1. monoclinic Fe5Ni in C2/m, #12: PET-OMat-S (machine-learned potential) formation energy per atom 0.02 eV per atom
2. monoclinic ordered Hf1.5Zr1.5N2 in C2/m, #12, -1.5% uniaxial strain along [001]: GGA-PBE volume per atom 14.2 Å^3/atom
3. tetragonal Al7Pb in P4/mmm, #123: BLYP wavenumber of the lowest-lying optical phonon at the Brillouin zone centre (negative if imaginary) -44.70 cm-1
4. monoclinic Al5Ni in C2/m, #12: GGA-PBEsol volume per atom 14.6 Å^3/atom
5. orthorhombic ordered Ba0.5Sr0.5Zr0.5Ti0.5O3 in Pmmm, #47, at 8 GPa: GGA-PBE calculated electronic band gap 2.34 eV
6. MnP-type FeP: GGA-PBE largest local spin magnetic moment μ_spin 0.628 μB [measured: ordered moment 0.4 μB (for Fe, roughly, by neutron diffraction)]
7. Pb2TiSnO6 in I4/m, at 8 GPa: GGA-PBE volume per atom 12.8 Å^3/atom
8. orthorhombic HfO4Sn in Pnc2, #30: GGA-PBE volume per atom 12.4 Å^3/atom
9. AgCu2Sn in R-3m, at 3 GPa: PET-MAD-S 1.6 (machine-learned potential) volume per atom 15.3 Å^3/atom
10. orthorhombic AsGaPTl in Pmm2, #25: GGA-PBEsol G_H 32.31 GPa, isotropic Young's modulus in the Voigt–Reuss–Hill (VRH) scheme 82.51 GPa, Poisson's ratio (Hill) 0.277, polycrystalline longitudinal sound velocity 4.053 km s⁻¹, isotropic aggregate V_S 2.251 km s⁻¹, θ_D from the mean sound velocity 256.2 K
11. cubic Al2PtTi in Fm-3m, #225: GGA-PBE (remark: without LO-TO splitting) highest Γ-point phonon frequency 316 cm-1
12. B2 ScAl in Pm-3m, -1.5% biaxial strain in the (001) plane: DFT-LDA mean density of states in a window of roughly ±0.2 eV centred on E_F 0.394 states/eV per atom, mean magnitude of the group velocity on the Fermi surface 4.321 10⁵ m/s, elastic strain energy 1.704 meV per atom, mean biaxial stress (tension positive) -0.927 GPa
13. β-SSn in Cmcm, #63: SevenNet-l3i5 (machine-learned potential) (remark: doubtful: it includes the strain energy of another functional's geometry) formation energy per atom -0.43 eV per atom [measured: SSn (Pnma): formation enthalpy -100 kJ/mol, or -0.5182 eV/atom (298 K)]
14. trigonal C3Cr2Nb in P-3m1, #164: SevenNet-0 (machine-learned potential) wavenumber of the lowest-lying optical phonon at the Brillouin zone centre (negative if imaginary) 70.41 cm-1
15. orthorhombic Br3CsPb, -1% uniaxial strain along [100]: HSEsol calculated minimum direct energy gap 3.774 eV
16. FeBN2 in P-6m2: rVV10 volume per atom 11.2 Å^3/atom
17. rhombohedral Al3O6Sc in R3, #146, +3.6% uniaxial strain along [0001]: MACE-MPA-0 (machine-learned potential) (remark: without LO-TO splitting) highest Γ-point phonon frequency 681 cm-1
18. monoclinic ordered PdNi3Ge0.5Si1.5 in Pm, #6: SevenNet-l3i5 (machine-learned potential) formation energy per atom -0.51 eV per atom
19. orthorhombic ordered Hf0.5Zr0.5O2 in Pmmn, #59: GGA-PBE (remark: doubtful: it includes the strain energy of another functional's geometry) formation energy per atom -3.48 eV per atom
20. trigonal HfPtS4 in P3m1, #156: LDA (VWN) hole effective mass (harmonic mean over directions) 1.143 mₑ
21. orthorhombic GeMoSi in Cmmm, #65, +2.4% uniaxial strain along [001]: GGA-PBE (remark: doubtful) mean density of states in a window of roughly ±0.2 eV centred on E_F 0.136 states/eV per atom
22. InP: GGA-PBEsol G_H 32.28 GPa, isotropic Young's modulus in the Voigt–Reuss–Hill (VRH) scheme 83.44 GPa, second-order elastic constant C11 94.83 GPa, second-order elastic constant C12 53.16 GPa, second-order elastic constant C44 43.29 GPa [measured: shear modulus 34.3 GPa (isotropic average of measured elastic constants), Young's modulus 89 GPa, C11 102.2 GPa (single crystal, 298 K), C12 56.1 GPa, C44 46 GPa (single crystal, 298 K)]
23. ZrNi4In in F-43m: AM05 mean density of states in a window of roughly ±0.2 eV centred on E_F 0.859 states/eV per atom
24. orthorhombic AlGa2N3 in Immm, #71: GGA-PBEsol volume per atom 9.0 Å^3/atom